r2SCANh run on Cu23ZnAs7PoS32 in No. 8 finished: calculated Eg = 0.67 eV
HSE06 run on Ag2GeS3 in No. 9 finished: calculated Eg = 1.57 eV; vs observed: Ag2GeS3 (Cmc21): band gap = 2.04 eV (powder, UV-vis diffuse reflectance)
r2SCAN+rVV10 run on H6SiC2P2O6 in R-3 finished: magnetic moment = 0.00 μ_B/atom
r2SCAN+rVV10 run on Ag2Te2S in No. 12 finished: modulus of elasticity in shear = 8 GPa, Young's modulus (Y) = 22 GPa
r²SCAN run on CaCu5-type LaNi5 in P6/mmm, (11-21) surface finished: work function φ = 3.73 eV; vs observed: LaNi5 (phase not stated): work function = 3.47 eV (1200 to 1450 K, thermionic, at maximum emission current, thermionic emission)
r2SCAN+rVV10 run on SrLaTe2 in No. 123 finished: specific surface energy of the easiest face in its most favourable termination = 0.45 J/m², Φ (lowest-energy face, lowest-energy termination) = 2.35 eV
RPBE run on LaNi(010) slab in No. 63 finished: hydrogen adsorption energy calculated with the RPBE functional = -0.49 eV
HSE06, as a correction to r2SCAN run on CdZn7P16(001) slab in No. 5 finished: HSE06 ionization potential = 4.81 eV, depth of the HSE06 conduction band minimum below the vacuum level = 2.76 eV